DFT results

compound & space group & system & theory & result & measured \\
\hline
cubic CsICl$_2$ & Pa$\bar{3}$, no. 205 & - & r²SCAN & volume 40.5 Å3/atom & CsICl2 (R-3m): volume = 35.27 Å³/atom (diffraction) \\
orthorhombic TlCrMo$_2$O$_8$ & Pnma, no. 62 & - & r2SCAN+U & mass per unit volume 5.14 g/cm^3; energy relative to the most stable decomposition products -11 meV per atom & - \\
triclinic Hg$_2$CdO$_2$(SO$_4$) & P$\bar{1}$, no. 2 & - & r²SCAN & calculated band gap E$_g$ 1.92 eV & - \\
tetragonal Ca$_2$PrPbN & P4/mmm, no. 123 & - & PBE & mass per unit volume 5.95 g/cm^3; energy relative to the most stable decomposition products -50 meV per atom; density of states at the Fermi energy 0.05 per eV per atom & - \\
Cs2CoF5 & P4/mmm & element: Co & PBEsol+U+V (U and V by linear response) & largest atomic magnetic moment from PBEsol+U+V 3.01 Bohr magnetons & - \\
Li4MnGaSb3 & Pmmn & - & r2SCAN+rVV10 & magnetization M 0.00 μB/atom & - \\
orthorhombic KMo$_2$O$_6$ & Pmmn, no. 59 & - & r²SCAN & volume 13.3 Å3/atom & - \\
triclinic NaMn$_4$O$_8$ & P1, no. 1 & - & r2SCAN+U & volume 10.6 Å3/atom & - \\